Computed values

Calculations on ordered AlAs$_{0.6}$Sb$_{0.4}$ (space group R3m) with DFT-PBE yield a calculated band gap of 0.5 eV.

Calculations on a neutral native calcium interstitial (Ca$_{\mathrm{i}}$) in As1 Ca1 O6 Sb1 (space group P312) (relative to the pure elements, supercell of 27 atoms) with MACE-MPA-0 (machine-learned potential) yield a defect formation energy of -1.1 eV.

With PBE+D3(BJ), we obtain for a sheet of W3S4Se2 (space group Cm) (2 layers) a cleavage energy of 0.6 J/m².

With PBE0@PBE, we obtain for wurtzite GaP (space group P63mc) a calculated smallest direct gap of 2.830 eV. As measured, GaP (P63mc) has a band gap of 2.19 eV (nanostructure, film, 10 K, photoluminescence excitation).

With DFT (LDA), we obtain for the (100) surface of CaCo2As2 (space group I4/mmm) (8.0 Å film) a net moment of 0.0 μB per atom.

Calculations on the (11-20) surface of CuPt-ordered Ga2AsSb (space group R3m) (4.2 Å film) with DFT-PBE yield a surface energy of 0.4 J/m².

With rev-vdW-DF2, we obtain for a neutral Te vacancy (site 3 of 3) in WMoSTe3 (space group P3m1) (24-atom cell) (remark: doubtful) a net spin moment of the cell of 0.296 μB and a largest spin moment on one atom of 0.101 μB.

Calculations on the (110) surface of HfSiO4 (space group I41/amd) (9.3 Å film) with DFT (LDA) yield an ionization potential of 8.1 eV.

With DFT (LDA), we obtain for a sheet of In1 Sb1 Se1 Te2 (remark: doubtful) an ionization potential of 5.0 eV.

Calculations on a neutral native calcium interstitial (Ca$_{\mathrm{i}}$) in ordered Ba$_{0.1}$Sr$_{0.1}$Ca$_{0.8}$ (space group P4/m) (relative to the pure elements, supercell of 30 atoms) with DFT-PBEsol yield a defect formation energy of 1.7 eV.

With HSE06@PBE, we obtain for ordered Cs$_{0.5}$Rb$_{0.5}$O$_3$Cl (space group R3m) a calculated band gap of 7.0 eV.

Calculations on the (100) ordered AlP$_{0.6}$As$_{0.4}$ surface (space group Imm2) (7.9-Å-thick slab) with rSCAN yield an electron affinity of 4.3 eV.